{"formula": "Cu1 Pd1 Sr2", "sg": "R3m, No. 160", "xc": "GGA-PBEsol", "cell volume per atom [Å³ per atom]": 31.1}
{"formula": "Pd2Ge", "sg": "P4/nmm", "xc": "HSE", "cell volume per atom [Å³ per atom]": 15.4}
{"formula": "RbCN", "sg": "Pmmn", "xc": "r²SCAN+D4", "cell volume per atom [Å³ per atom]": 26.2}
{"formula": "Cu1 La2 Pt1 Zn4", "sg": "Amm2, No. 38", "xc": "r²SCAN+SOC", "cell volume per atom [Å³ per atom]": 19.5}
{"formula": "S1 Se2 Te1 Zn4", "sg": "Pmm2, No. 25", "xc": "MS0", "cell volume per atom [Å³ per atom]": 23.4}
{"formula": "S6 Sn1 Ta1 Zr1", "sg": "P3m1, No. 156", "case": "under 1 GPa pressure", "xc": "DFT-LDA", "cell volume per atom [Å³ per atom]": 19.7}
{"formula": "Al2 Cu1 Pt3", "sg": "P3m1, No. 156", "case": "(0001)-plane biaxial strain: +1.2%", "xc": "WC", "cell volume per atom [Å³ per atom]": 14.8}
{"formula": "stannite CuZn2GaS4", "xc": "PET-OMAD-S (machine-learned potential)", "cell volume per atom [Å³ per atom]": 18.7, "experiment": "volume 19.03 Å³/atom (299 K, diffraction)"}
{"formula": "Al3 Cu3 Nb1 Ti1", "sg": "P4mm, No. 99", "xc": "r²SCAN", "cell volume per atom [Å³ per atom]": 14.5}
{"formula": "Cd1 Ga1 Zn2", "sg": "P4/mmm, No. 123", "xc": "HSE", "cell volume per atom [Å³ per atom]": 18.3}
{"formula": "Ca1 In1 Li2 S4", "sg": "I-42m, No. 121", "xc": "vdW-DF-cx", "remark": "doubtful: it relaxed to a cell whose proportions differ from the given one's by over 8%", "cell volume per atom [Å³ per atom]": 20.5}
{"formula": "In2 La3", "sg": "Immm, No. 71", "case": "(010)-plane biaxial strain: -3.6%", "xc": "r²SCAN", "cell volume per atom [Å³ per atom]": 30.8}
{"formula": "In8N5P3", "sg": "P3m1", "xc": "HISS", "cell volume per atom [Å³ per atom]": 18.4}
{"formula": "Ba1 O6 Pt3", "sg": "Cmmm, No. 65", "xc": "PET-OMAD-S (machine-learned potential)", "cell volume per atom [Å³ per atom]": 12.8}
{"formula": "Au1 Os1 Ru1 Sc3", "sg": "I4/mmm, No. 139", "xc": "SCAN+rVV10", "cell volume per atom [Å³ per atom]": 16.9}
{"formula": "RbKMgH4", "sg": "I4mm", "xc": "GGA-PBEsol", "cell volume per atom [Å³ per atom]": 16.1}